[EAM (force field)] trigonal CuNiAl in P3m1 (remark: doubtful: it relaxed to a cell whose proportions differ from the given one's by over 8%): elastic stiffness constant C44 = 20.79 GPa, Hill-averaged Poisson ratio = 0.336, longitudinal acoustic velocity (polycrystalline average) = 3.980 km s⁻¹, S-wave velocity of the polycrystalline material = 1.978 km s⁻¹, ΘD (elastic) = 280.3 K
[DFT-LDA] trigonal Al3In2YSc3N9 in P31m (remark: doubtful: it includes the strain energy of another functional's geometry): E_f = -1.5 eV per atom
[DFT (PBEsol)] monoclinic Zr3Hf3SiC2N3 in Cm, -0.8% (001) biaxial strain: DOS within ~0.4 eV of EF = 0.279 states/eV per atom, strain energy Es = 2.293 meV/atom, ⟨σ∥⟩ (tension positive) = -3.362 GPa
[EAM (force field)] orthorhombic Ni3Au3Fe2 in Pmmm: modulus of rigidity (Hill average) = 30.58 GPa, isotropic Young's modulus in the Voigt–Reuss–Hill (VRH) scheme = 85.34 GPa
[DFT-LDA] tetragonal ScMgTe2I in I-4m2: softest optical mode frequency at q = 0 (negative if unstable) = -38.88 1/cm
[DFT (PBE)] ZnSnCTe in I212121, -2% biaxial strain in the (001) plane: distance from tin to the furthest atom in its first coordination sphere = 2.205 Å, out-of-plane strain normal to (001) = 1.764 %
[DFT (PBE)] tistarite (Ti2O3), +0.5% [11-20] uniaxial strain (remark: doubtful: the cell may not be fully relaxed): unit-cell parameter c = 13.98 Å, minimum first-shell distance around O = 2.021 Å, distance from oxygen to the furthest atom in its first coordination sphere = 2.081 Å, mean lateral strain ε_lat = -0.183 %; vs measured: unstrained Ti2O3 (corundum, R-3c): a = 5.149, c = 13.642 Å (298 K)
[MS2] NiAl4 in I4/mmm: DOS within ~0.2 eV of EF = 0.343 states/eV per atom
[DFT (PBEsol)] trigonal SiC in P3m1, +2.4% (10-10) biaxial strain (remark: without LO-TO splitting): maximum zone-center phonon frequency (no LO-TO splitting) = 875 1/cm; vs measured: unstrained SiC (3-layer polytype, F-43m): highest zone-centre phonon = 795 cm⁻¹ (Raman)
[PBE+SOC] orthorhombic W2SiGe3 in Amm2: DOS within ~0.2 eV of EF = 0.235 states/eV per atom
[DFT-LDA] orthorhombic SiWO4 in Cmmm, lattice parameters set to SiGeO4 values (remark: doubtful): DOS within ~0.2 eV of EF = 0.305 states/eV per atom
[WC] cubic IrSi in F-43m: DOS within ~0.2 eV of EF = 0.373 states/eV per atom, mean carrier speed at the Fermi energy = 8.353 10⁵ m/s
[LDA (VWN)] cubic ZrCaO3 in Pm-3m, lattice parameters set to CaTiO3 values: conduction-band effective mass = 0.44 mₑ
[MACE-MPA-0 (machine-learned potential)] tetragonal GaNaTe2 in I4/mcm: cell volume per atom = 30 Å^3/atom
[optB88-vdW] I-AuBr in I41/amd: cell volume per atom = 29 Å^3/atom; vs measured: volume = 27.85 Å³/atom (diffraction)
[DFT (PBE)] monoclinic ScInN2 in C2/m (remark: doubtful): directionally averaged hole effective mass (harmonic mean) = 0.617 mₑ